Simulation summary

When Mg2CdZnSe4 (P3m1) is calculated with PBEsol, the theoretical minimum direct energy gap is 1.257 eV.

When cubic NaSrP (#216) is calculated with rMGGAC, the theoretical minimum direct energy gap is 2.391 eV.

We ran DD-RSH-CAM on orthorhombic zinc diphosphide (#33) (cell parameters taken from HgP<sub>2</sub>) and found that its theoretical minimum direct energy gap is 2.510 eV. As measured, unstrained ZnP2 (P43212) has a smallest direct gap of 2.46 eV (at an unstated temperature).

We ran B3PW91 on Al6NP5 (Pmm2) and found that its theoretical minimum direct energy gap is 1.691 eV.